First-principles data

vdW-DF3-opt2 run on CsSb4O6I [P6/mmm] finished: volume = 23.6 Å³ per atom
r²SCAN+rVV10 run on ilmenite-type TlSbO3 finished: volume = 17.2 Å³ per atom; vs measured: TlSbO3 (P6322): volume = 17.40 Å³/atom (diffraction)
r²SCAN+rVV10 run on Pt23Ag8Ge5 [C2] finished: volume = 15.5 Å³ per atom
optB86b-vdW run on InGaSe3 [P-3m1] finished: volume = 26.0 Å³ per atom
DFT (r2SCAN) run on V4B8H [Fmm2], no spin finished: volume = 7.3 Å³ per atom
DFT (r2SCAN) run on Sn2Cu7S8 [Pm] finished: volume = 18.9 Å³ per atom
r²SCAN+rVV10 run on ThNI [R-3m] finished: volume = 26.4 Å³ per atom
DFT (r2SCAN) run on Rh4P5Te3 [R3] finished: volume = 17.8 Å³ per atom